First-principles data

2H-VS2
functional: OFR2
theoretical band gap: 0.0 eV

PuCoC2 (Amm2), +1.5% biaxial strain in the (001) plane
functional: PBEsol
net magnetic moment: 1.2 μB per atom

Ni2Ag2In5Bi (#156), at 2 GPa
functional: r2SCAN
volume: 21 Å³ per atom

YLu3Cu4C4 (#25)
functional: r2SCAN
volume: 15 Å³ per atom

KCdCrBr6 (#149), +0.5% biaxial strain in the (0001) plane
functional: HSE06
lattice constant a: 6.955 Å
lattice constant c: 7.245 Å
density: 3.736 g/cm³
mean distance to the nearest neighbour: 2.646 Å
shortest distance from Br to its first shell of neighbours: 2.525 Å
longest distance from Br to its first shell of neighbours: 2.788 Å

In3GaAl3P7 (#160)
functional: MACE-MPA-0 (machine-learned potential)
volume: 23 Å³ per atom

Ti2MnRh2CuGa2 (#115)
functional: HSE06
volume: 13 Å³ per atom

FeTlO3 (#148), +2.25% shear strain between [1-100] and [11-20]
functional: AK13
reflectance at 589 nm: 38.39 %
refractive index at 589 nm: 2.720
extinction coefficient at 589 nm: 1.955
refractive index at 193 nm: 1.197
extinction coefficient at 193 nm: 1.568

FeNbO3 (#148)
functional: r2SCAN
net magnetic moment: 0.6 μB per atom

beta-InSe
functional: rev-vdW-DF2
theoretical smallest direct gap: 0.222 eV
lab value: band gap = 1.34 eV (as the energy of the lowest free exciton, at 17 K, by optical absorption, on a single crystal)

CoNi3Fe4 (#160)
functional: MACE-MPA-0 (machine-learned potential)
bulk modulus: 158 GPa

Ag3AsO4 (#218), at 4 GPa
functional: SG4
theoretical band gap: 0.0 eV
lab value: Ag3AsO4 (P-43n) at ambient pressure: band gap = 1.6 eV (powder)

Cs2AuH5 (#107), -1% biaxial strain in the (001) plane
functional: MS2
hole mass (harmonic mean over directions): 1.495 m_e
energy relative to the unstrained cell: 0.389 meV/atom
mean in-plane stress, positive in tension: -0.175 GPa

Hf5Sb4 (#87)
functional: PBEsol
formation energy: -0.5 eV per atom

Mg2Zn3SeSTe3 (C2221)
functional: PBEsol+U
mean electron effective mass: 0.14 electron masses

WCo3 (#166)
functional: PBEsol+DMFT
largest lasting moment of a d shell in the paramagnet: 0.243 μB
largest instantaneous moment of a d shell: 1.464 μB
mass enhancement of the quasiparticles: 1.500